When SrRuCoO$_{6}$ (strontium ruthenium cobalt oxide) (#149) is calculated with LDA, the highest spin moment of any atom is 0.000 μB.
We ran r2SCAN+D3(BJ) on FeTeCl7 (P1) (at 4 GPa) and found that its highest spin moment of any atom is 3.835 μB.
We ran GGA-PBEsol on Cs$_{2}$KVBr$_{6}$ (cesium potassium vanadium bromide) (#225) (↑↓↑↓ spin stacking of (111) planes) and found that its highest spin moment of any atom is 1.863 μB and its relative energy vs. FM start is 12.87 meV per V atom.
We ran HSE06 on H$_{4}$MnAs$_{3}$NS$_{6}$ (#146) and found that its highest spin moment of any atom is 4.554 μB.
When Ca$_{2}$MgRhO$_{6}$ (calcium magnesium rhodium oxide) (#148) is calculated with rSCAN (remark: not the ground state), the highest spin moment of any atom is 1.506 μB.
We ran vdW-DF2 on intermetallic Mn$_{3}$NbZn$_{8}$ (#156) (10 GPa) (remark: doubtful: the result may owe much to the strain of another method's geometry) and found that its highest spin moment of any atom is 3.123 μB.
We ran mBEEF on ferric orthophosphate (#5) and found that its highest spin moment of any atom is 4.110 μB. Measurements on FePO4 (Pnma) find an ordered moment of 4.15 μB (for Fe, at 2 K, by neutron diffraction, on a powder).
We ran r2SCAN0 on BaFeS$_{2}$O$_{8}$ (#164) (-0.75% [0001] uniaxial strain) and found that its highest spin moment of any atom is 3.676 μB.
We ran r²SCAN on Mg2CrTaN4 (P2/m) (-1.5% uniaxial strain along [100]) and found that its highest spin moment of any atom is 2.707 μB, its strain-induced change in total energy is 3.210 meV atom⁻¹ and its uniaxial stress (tension positive) is -6.666 GPa.
When Y2Mo2O7 (Fd-3m) (-0.8% uniaxial strain along [001]) is calculated with HSE06, the highest spin moment of any atom is 1.800 μB.
We ran HLE17 on GdCdAsO (#129) and found that its highest spin moment of any atom is 6.568 μB.
When KCrF$_{6}$ (potassium chromium fluoride) (#148) (++− spin pattern) is calculated with HISS, the highest spin moment of any atom is 0.855 μB and the magnetic energy difference ΔE vs. the FM-start calculation is 0.013 meV per Cr atom.